Computed values

When B2 AlSc is calculated with SevenNet-0 (machine-learned potential), the V/N is 19.4 Å3/atom.

When CoFeMn2 (#216) (-1% biaxial strain parallel to (111)) is calculated with MACE-MPA-0 (machine-learned potential), the V/N is 10.9 Å3/atom.

When SrCaFe2O6 (P4/mmm) (+1.5% biaxial strain in the (100) plane) is calculated with SevenNet-l3i5 (machine-learned potential), the V/N is 11.8 Å3/atom.

We ran MACE-MPA-0 (machine-learned potential) on GeSi6 (#160) (+2% biaxial strain parallel to (0001)) and found that its V/N is 21.4 Å3/atom.

We ran PET-MAD-S 1.6+D3(BJ) (machine-learned potential) on Sb2Te3 (#166) and found that its V/N is 32.9 Å3/atom. Measurements on it find a volume of 31.24 Å³/atom (diffraction).

We ran RPBE on Rb4CuSbBr3 (P-6m2) and found that its V/N is 50.1 Å3/atom.

When TaMn2 (P63/mmc) is calculated with DFT (r2SCAN), the V/N is 12.8 Å3/atom. Experimentally, it has a volume of 13.26 Å³/atom (diffraction).

We ran MACE-MPA-0 (machine-learned potential) on C5Hf2Ti2W (#160) (+0.75% strain applied along the [1-100] axis) and found that its V/N is 11.2 Å3/atom.

When Ga2NP (#156) is calculated with SevenNet-l3i5 (machine-learned potential), the V/N is 16.3 Å3/atom.

When Sn8S3Se3Te2 (Pm) (-3% uniaxial strain along [100]) is calculated with rev-vdW-DF2, the V/N is 27.6 Å3/atom.

We ran PET-MAD-S 1.6+D3(BJ) (machine-learned potential) on HfS2Se2Sn (#156) (-3% biaxial strain parallel to (0001)) and found that its V/N is 23.4 Å3/atom.

We ran DFT-PBE on As3BGa2 (#44) (-3% biaxial strain parallel to (010)) and found that its V/N is 19.3 Å3/atom.

We ran DFT (LDA) on MoSi2V (#47) and found that its V/N is 13.2 Å3/atom.

When InAl3P4 (R3m) is calculated with GFN1-xTB (tight binding), the V/N is 22.7 Å3/atom.

We ran PBE+U on CoF7FeNa2 (#74) and found that its V/N is 13.3 Å3/atom. In experiments on CoF7FeNa2 (C2/c), the volume is 12.75 Å³/atom (293 K, diffraction).

We ran PET-OMat-S (machine-learned potential) on O4OsSrZn (#107) (under 1.5 GPa) and found that its V/N is 13.2 Å3/atom.